Calculated properties

Compound, Symmetry, System, Method, Result, measured
Cd3ZnO4, Pmn21, -, HSE06, calculated largest energy gap near the Fermi level 1.309 eV; calculated energy gap between occupied and unoccupied states 1.309 eV, "Cd3ZnO4 (alloy, Fm-3m): optical gap = 2.8 eV"
Pd3In2S2, "R-3m, #166", "neutral oxygen interstitial defect (O_i), 28-atom supercell, referenced to the pure elements", MACE-MPA-0 (machine-learned potential), formation energy E_f -0.54 eV, -
Ag2PbMnCl6, "R-3, #148", "neutral missing chlorine atom (VCl), 30 atoms per supercell", r²SCAN, mean outward displacement of first-shell atoms from the defect site -0.456 Å; largest displacement magnitude among host-lattice atoms 1.351 Å, -
ordered Rb0.5Li0.5Cl, "Cmcm, #63", "neutral missing rubidium atom (VRb), 48 atoms per supercell", mTASK, calculated largest energy gap near the Fermi level 9.989 eV; calculated energy gap between occupied and unoccupied states 0.000 eV, -
scrutinyite (PbO2), -, "(0 1 0) facet, 5.9 Å thick layer", r2SCAN+rVV10, ionization energy 7.72 eV, -
YSi3, "I4/mmm, #139", -, HSE06, density of states N(E) averaged over approximately E_F ± 0.4 eV 0.319 states/eV per atom, -
Al2S3(1 0 0) slab, "C2/m, #12", 14.9 Å thick layer, LDA, conduction band minimum below the vacuum level 4.72 eV, -
Ti3InN2, "P63/mmc, #194", "neutral interstitial titanium (Ti_i), 48 atoms per supercell", PBEsol, density of states N(E) averaged over approximately E_F ± 0.4 eV 0.531 states/eV per atom, -